Computed values

1. wurtzite CdS (P63mc): rVV10 bulk modulus 55 GPa [observed: bulk modulus = 62 GPa]
2. PbAlO(BO3) (Pnma): rVV10, Reuss's bound, as under hydrostatic pressure bulk modulus 77 GPa
3. calcite calcium carbonate: r2SCAN bulk modulus 83 GPa [observed: bulk modulus = 74 GPa (calcite)]
4. hexagonal Bi2Ge3O9 (P6_3/m, no. 176): r2SCAN+D4 bulk modulus 55 GPa
5. corundum-type dititanium trioxide (R-3c, no. 167): LAK bulk modulus 205 GPa [observed: bulk modulus = 206 GPa (powder, synchrotron X-ray diffraction in a diamond anvil cell)]
6. rutile zinc(II) fluoride (P4_2/mnm, no. 136): r2SCAN bulk modulus 117 GPa [observed: bulk modulus = 105.15 GPa (rutile, 296 K, adiabatic, Hill average from single-crystal elastic constants, ultrasonic pulse)]
7. jacobsite (manganous ferrite): r2SCAN+U, Reuss's bound at 300 K bulk modulus 166 GPa [observed: bulk modulus = 185 GPa (spinel)]
8. HgIn2Te4 (I-42m): optB88-vdW bulk modulus 27 GPa [observed: bulk modulus = 29.9 GPa (defect stannite, single crystal, 77 K or room temperature, ultrasonic pulse superposition)]
9. rock-salt rubidium fluoride: r2SCAN+D4 bulk modulus 31 GPa [observed: bulk modulus = 27.7 GPa]
10. tetragonal tetraberyllium boride (P4/nmm, no. 129): rev-vdW-DF2 bulk modulus 139 GPa [observed: bulk modulus = 132 GPa (ceramic, contains BeO and BeB2 impurities and some porosity)]
11. BaFeSi4O10 (P4/ncc): r2SCAN0 bulk modulus 93 GPa [observed: bulk modulus = 62 GPa (gillespite I (tetragonal), single crystal, isothermal, static compression)]
12. diamond cubic Si (Fd-3m): B3LYP bulk modulus 89 GPa [observed: bulk modulus = 99 GPa (diamond)]